Calculated properties

Bi₅SbTe₉, free-standing 2D crystal, +0.5% in-plane biaxial strain
functional: HSEsol
electron affinity: 4.47 eV

Ge₅Si₃ [P3m1, #156], uniaxial [11-20] strain of -2.4%
functional: GFN1-xTB (tight binding)
energy relative to the unstrained cell: 4.730 meV/atom
uniaxial stress, positive in tension: -2.663 GPa

Cu₂AuIn₂ [P3m1, #156], (10-10) in-plane biaxial strain of +2%, no out-of-plane cell relaxation
functional: DFT (PBEsol)
density of states within about 0.2 eV of the Fermi level: 0.261 states/eV per atom
energy relative to the unstrained cell: 9.926 meV/atom
mean in-plane stress, positive in tension: 4.285 GPa

PdPtGe [Pm, #6], under biaxial strain of -1.6% in the (010) plane
functional: DFT (PBE)
density of states within about 0.2 eV of the Fermi level: 0.243 states/eV per atom
energy relative to the unstrained cell: 2.528 meV/atom
mean in-plane stress, positive in tension: -1.805 GPa

FeCoNi₂ [R-3m, #166], under biaxial strain of -0.5% in the (0001) plane
functional: DFT (PBEsol)
lattice constant a: 2.445 Å
lattice constant c: 24.34 Å
density: 9.177 g/cm³
mean distance to the nearest neighbour: 2.445 Å
shortest distance from Ni to its first shell of neighbours: 2.445 Å
longest distance from Ni to its first shell of neighbours: 2.483 Å

RuIr [R-3m, #166]
functional: DFT (PBE)
formation energy: -0.01 eV/atom

WTiO4 [Imm2]
functional: r2SCAN+D3(BJ)-ATM
calculated band gap: 0.00 eV

MgZn3O4 [Amm2], -3% uniaxial strain along [010], other dimensions held
functional: GW (G0W0 from PBEsol)
calculated smallest direct gap: 2.570 eV
experimental value: MgZn3O4 (alloy, P63mc): band gap = 3.83 eV (film, optical absorption)

K₃ClI₂ [P-3m1, #164], under biaxial strain of -2.4% in the (11-20) plane
functional: DFT (PBEsol)
remark: without LO-TO splitting
highest zone-center phonon frequency: 159 cm-1

In2TeS [Fmmm], +1% biaxial strain in the (100) plane
functional: DFT (r2SCAN)
calculated smallest direct gap: 0.237 eV

kagome LuMn₆Sn₆ [P6/mmm, #191]
functional: DFT (PBE)
volume: 17.6 Å³/atom

FeNi₃S₈ [R-3, #148]
functional: PET-OMat-S (machine-learned potential)
volume: 14.3 Å³/atom